Calculated properties

We ran GGA-PBEsol on tetragonal Na₂MnGeS₄ (space group I4̄2m, No. 121) (biaxially strained by -2.4% in the (110) plane) and found that its V/N is 19.1 Å3/atom.
When tetragonal Ta₃NbS₁₀ (space group P4mm, No. 99) (pressure: 1 GPa) is calculated with PET-OMat-S (machine-learned potential), the V/N is 33.9 Å3/atom.
When cubic BaPtAs is calculated with r²SCAN (remark: doubtful: it includes the strain energy of another functional's geometry), the formation energy is -1.14 eV per atom.
We ran GGA-PBE on Fe2Co4InAl (space group R-3m) and found that its V/N is 12.5 Å3/atom.
When cubic Ge₃N₄ (space group I4̄3d, No. 220) (pressure: 6 GPa) is calculated with r²SCAN, the calculated min. direct gap is 2.837 eV.
When rhombohedral Eu₂SeTe (space group R3̄m, No. 166) (biaxially strained by -0.8% in the (0001) plane) is calculated with GGA-PBE, the a-axis lattice constant is 4.415 angstrom, the length of lattice vector c is 22.06 angstrom, the mass density is 6.830 g/cc, the ⟨dNN⟩ is 3.108 angstrom, the smallest first-neighbour distance of tellurium is 3.218 angstrom and the largest Te–ligand distance in the first coordination shell is 3.218 angstrom.
When orthorhombic SiGe (space group Imm2, No. 44) is calculated with GGA-PBE, the Debye temperature ΘD from the average sound velocity is 394.4 K.
When trigonal WMoS₂Se₂ (space group P3m1, No. 156) (biaxially strained by +2% in the (0001) plane) is calculated with r2SCAN+rVV10 (remark: doubtful: the gap is so narrow that the bands may be crossed or inverted), the calculated min. direct gap is 0.853 eV. When WMoS2Se2 (alloy, P63/mmc) is measured, the optical gap is 1.74 eV (nanostructure, UV-Vis absorbance).
We ran PET-MAD-S 1.6+D3(BJ) (machine-learned potential) on Na3LiS4 (space group P-3m1) (+1.2% biaxial strain in the (0001) plane) and found that its E(ε) − E(0) is 1.571 meV/atom and its mean in-plane stress σ∥ (positive = tensile) is 1.026 GPa.
When Ga2CO (space group P-6m2) is calculated with MACE-MPA-0 (machine-learned potential), the lowest optical phonon frequency at Γ (imaginary shown as negative) is -254.6 cm⁻¹.
When cubic MnAu (space group Pm3̄m, No. 221) is calculated with GGA-PBEsol (remark: not the ground state), the mass density is 13.16 g/cc, the ⟨dNN⟩ is 2.743 angstrom, the a-axis lattice constant is 3.168 angstrom and the average of the 8 shortest interatomic distances from the Mn site is 2.743 angstrom. When it is measured, a = 3.255 Å (β, CsCl type).
When monoclinic TiSiO₄ (space group C2, No. 5) is calculated with rigid-ion Morse (force field) (remark: without LO-TO splitting), the ω_max(Γ) is 1066 cm⁻¹.
We ran MACE-MPA-0 (machine-learned potential) on Ti7IrSi8 (space group Pm) (-0.5% biaxial strain in the (001) plane) and found that its E(ε) − E(0) is 0.489 meV/atom and its mean in-plane stress σ∥ (positive = tensile) is -1.077 GPa.
When an isolated sheet of VS₂ is calculated with r²SCAN, the ionization energy is 5.76 eV.
We ran optB88-vdW on L10 NiFe (remark: doubtful: it includes the strain energy of another functional's geometry) and found that its relative energy vs. the P4mm polymorph is -29.08 meV/atom.
When orthorhombic Ta₂NS (space group Amm2, No. 38) (under uniaxial strain of -1.2% in the [010] direction) is calculated with GGA-PBEsol, the largest N–ligand distance in the first coordination shell is 2.293 angstrom and the mean lateral strain ε_lat is 0.331 %.